First-principles data

[DFT-PBE] AlGa2P2As (I-4m2) (remark: without LO-TO splitting): highest Γ-point phonon frequency = 423 1/cm
[DFT (LDA)] cubic Ag1 Cd1 Sb1 (#216) (remark: without LO-TO splitting): highest Γ-point phonon frequency = 139 1/cm
[DFT-PBE] α-quartz silica (#154) (remark: without LO-TO splitting): highest Γ-point phonon frequency = 1138 1/cm [measured: highest zone-centre phonon 1157 cm⁻¹ (1.5 K, infrared reflectivity fit)]
[PET-OMat-S (machine-learned potential)] orthorhombic O4 V1 Zr1 (#26) (remark: without LO-TO splitting): highest Γ-point phonon frequency = 919 1/cm
[MACE-MPA-0 (machine-learned potential)] monoclinic Co1 Mn1 Ni6 (#12) (remark: without LO-TO splitting): highest Γ-point phonon frequency = 247 1/cm
[Stillinger-Weber (force field)] trigonal ordered HgS0.875Se0.125 (#156) (remark: without LO-TO splitting): highest Γ-point phonon frequency = 347 1/cm
[MACE-MPA-0 (machine-learned potential)] orthorhombic Co1 Mn1 Pr1 (#46) (remark: doubtful: it relaxed to a cell whose proportions differ from the given one's by over 8%; without LO-TO splitting): highest Γ-point phonon frequency = 215 1/cm
[DFT-PBE] tetragonal PbTiO3 (P4mm) (remark: without LO-TO splitting): highest Γ-point phonon frequency = 749 1/cm [measured: highest zone-centre phonon 626.8 cm⁻¹ (tetragonal perovskite, ceramic, 300 K, unpolarised Raman)]
[MACE-MPA-0 (machine-learned potential)] trigonal Cu2 Ga1 In1 O4 (#164), +2.4% biaxial strain in the (0001) plane (remark: without LO-TO splitting): highest Γ-point phonon frequency = 651 1/cm
[DFT-PBEsol] cubic barium titanate (remark: without LO-TO splitting): highest Γ-point phonon frequency = 467 1/cm [measured: BaTiO3 (tetragonal perovskite, P4mm): highest zone-centre phonon 520 cm⁻¹ (powder, 300 K, Raman spectroscopy)]
[DFT-PBEsol] TlTcO4 (I41/a) (remark: without LO-TO splitting): highest Γ-point phonon frequency = 903 1/cm
[MACE-MPA-0 (machine-learned potential)] PbO (lead(II) oxide), 2D form, +0.5% biaxial strain in its plane (remark: without LO-TO splitting): highest Γ-point phonon frequency = 408 1/cm
[PET-OMAD-S+D3(BJ) (machine-learned potential)] tetragonal Bi1 Ca4 I5 (#139) (remark: without LO-TO splitting): highest Γ-point phonon frequency = 205 1/cm
[rev-vdW-DF2] trigonal TiS2 (titanium disulfide) (#164), on the lattice of TiSe2 (remark: without LO-TO splitting): highest Γ-point phonon frequency = 326 1/cm
[RPBE] TiIr2Al (P4/mmm) (remark: without LO-TO splitting): highest Γ-point phonon frequency = 309 1/cm
[PET-OMAD-S (machine-learned potential)] TiPtPd2Si4 (Pm) (remark: without LO-TO splitting): highest Γ-point phonon frequency = 395 1/cm
[DFT-PBEsol] Cs2PbO3 (Cmc21), at 4 GPa (remark: without LO-TO splitting): highest Γ-point phonon frequency = 604 1/cm
[GFN1-xTB (tight binding)] rhombohedral C5 Si4 Ta1 (#160) (remark: without LO-TO splitting): highest Γ-point phonon frequency = 808 1/cm
[optB88-vdW] rhombohedral S1 Te1 W1 (#160), +1% biaxial strain in the (0001) plane (remark: without LO-TO splitting): highest Γ-point phonon frequency = 376 1/cm
[PET-OMat-S (machine-learned potential)] monoclinic Cd3 Pb1 S2 Se2 (#6) (remark: without LO-TO splitting): highest Γ-point phonon frequency = 263 1/cm
[DFT-PBEsol] zinc-blende aluminum phosphide, +3% biaxial strain in the (111) plane, other dimensions held (remark: without LO-TO splitting): highest Γ-point phonon frequency = 411 1/cm [measured: unstrained AlP (sphalerite, F-43m): zone-centre TO phonon 439 cm⁻¹ (298 K)]
[GFN1-xTB (tight binding)] rhombohedral Al2 As6 Ga5 P1 (#160) (remark: without LO-TO splitting): highest Γ-point phonon frequency = 355 1/cm
[DFT-PBEsol] hexagonal PdS (palladium sulfide) (#194) (remark: without LO-TO splitting): highest Γ-point phonon frequency = 222 1/cm [measured: PdS (tetragonal PdS, P42/m): highest zone-centre phonon 400.1 cm⁻¹ (ceramic, 10 K, Raman scattering)]
[PET-OMAD-S (machine-learned potential)] trigonal B1 Ga5 N4 Sb2 (#156) (remark: without LO-TO splitting): highest Γ-point phonon frequency = 975 1/cm